Simulation summary

PBE+D3(BJ) run on monoclinic BiSbN2F2 in C2/c finished: K_0 = 67 GPa
AM05 run on B1 NaBr, (110) facet, 10.5 Å film finished: electron affinity χ = 1.8 eV; vs observed: NaBr (Fm-3m): electron affinity 0.4 eV (experimental parameter quoted from the review by Poole et al.)
r2SCAN run on trigonal ordered In0.5Ga0.5As in P3m1, neutral V_As (site 3 of 6), 48-atom cell (remark: doubtful: the moment doesn't fit the electron count, so bands are partly filled on this k-mesh) finished: total magnetic moment per cell = 0.763 μ_B, largest atomic spin magnetic moment = 0.044 μ_B
PBE+D4 run on BiSbTe3 in P2/m, sheet, 1 layer finished: cleaving energy = 0.4 J/m²